Calculated properties

tetragonal TcScO$_{4}$ [I4$_{1}$md, #109] by HSE06 → calculated band gap 0.3 eV
monoclinic Al$_{3}$C$_{2}$ [C2/c, #15] by r2SCAN → calculated band gap 0.0 eV
orthorhombic Sn$_{2}$ScSbS$_{6}$ [Pmn2$_{1}$, #31] by HSE06+D3 → calculated band gap 1.8 eV
tetragonal Cu$_{2}$BaS$_{2}$ [I4$_{1}$/amd, #141] by r2SCANh → calculated band gap 2.5 eV [experiment: Cu2BaS2 (phase not stated): band gap = 2.3 eV]
Ni2Pt3 [Cmmm] by r2SCAN → calculated band gap 0.0 eV
monoclinic Sc$_{8}$MgK$_{10}$GeS$_{20}$ [P2/m, #10] by HSE06 → calculated band gap 1.5 eV
Pt2TiGe [Imm2] by r2SCAN → calculated band gap 0.0 eV
rhombohedral BeCN$_{2}$ [R-3m, #166] by HSE06 → calculated band gap 3.7 eV
Ga3Br5 [C2/m] by r2SCAN+rVV10 → calculated band gap 2.1 eV
orthorhombic ordered Mg$_{0.5}$Zn$_{0.5}$S [Pmc2$_{1}$, #26] by r2SCANh → calculated band gap 3.9 eV
Mg9V7O16 [C2/m] by r2SCAN+U → calculated band gap 2.4 eV
rhombohedral ordered Ga$_{0.5}$Al$_{0.5}$As$_{0.5}$P$_{0.5}$ [R3m, #160] by HSE06 → calculated band gap 2.1 eV
tetragonal Co$_{2}$MnAs [P4/nmm, #129] by r2SCAN → calculated band gap 0.0 eV
Ni2In-type strontium fluoride by HSE06 → calculated band gap 8.3 eV
orthorhombic beryllium oxide [Fdd2, #43] by DD-r2SCANH → calculated band gap 9.1 eV [experiment: BeO (wurtzite, P63mc): band gap = 10.6 eV]
Cs2NaAlBi2 [Ibam] by r2SCAN → calculated band gap 1.0 eV
Sc2Ir5AlB2 [Cmmm] by r2SCAN → calculated band gap 0.0 eV
B2 AuZn [Pm-3m] by r2SCAN → calculated band gap 0.0 eV [experiment: band gap = 0 eV (CsCl type, a metal, no gap)]
triclinic AgGeBr$_{3}$ [P1, #1] by HSE06 → calculated band gap 3.0 eV
Be4As2S [P3m1] by HSE06 → calculated band gap 1.1 eV
orthorhombic Ni$_{2}$Ba$_{3}$O$_{5}$ [Immm, #71] by r2SCAN+U → calculated band gap 0.8 eV
tetragonal Nb$_{8}$Mn$_{2}$O$_{7}$ [I4/mmm, #139] by r2SCAN → calculated band gap 0.0 eV
orthorhombic Cu$_{4}$NiP$_{2}$ [Ibam, #72] by r2SCAN+rVV10 → calculated band gap 0.0 eV
rhombohedral manganese(II) oxide [R-3m, #166] by HSE06 → calculated band gap 3.0 eV [experiment: MnO (manganosite, Fm-3m): band gap = 3.6 eV]
thallium iron telluride TlFeTe2 [#122] by HSE06 → calculated band gap 0.9 eV [experiment: TlFeTe2 (phase not stated): band gap = 0.42 eV (electrical conductivity vs temperature)]
triclinic Zr$_{2}$GeO$_{2}$ [P-1, #2] by r2SCAN → calculated band gap 0.0 eV
orthorhombic Ga$_{2}$IrFe$_{4}$Mn [Pmm2, #25] by r2SCAN → calculated band gap 0.0 eV
orthorhombic BiSr$_{2}$Ba$_{2}$SbTe [Pmc2$_{1}$, #26] by r2SCAN+rVV10 (remark: without spin-orbit coupling) → calculated band gap 0.1 eV
triclinic ZrCrCoO$_{5}$ [P-1, #2] by r2SCAN+U → calculated band gap 0.0 eV
chromium germanium carbide MAX phase [P6$_{3}$/mmc, #194], spin polarisation off by r2SCAN → calculated band gap 0.0 eV [experiment: Cr2GeC (Cr2AlC type, P63/mmc): band gap = 0 eV (a metal, no gap)]
cubic ordered Ba$_{0.5}$Sr$_{0.5}$Hf$_{0.5}$Ti$_{0.5}$O$_{3}$ [F-43m, #216] by HSEsol → calculated band gap 4.1 eV
tetragonal silica [I-4m2, #119] by PBE0 → calculated band gap 8.2 eV [experiment: SiO2 (phase not stated): band gap = 9.0 eV (indirect)]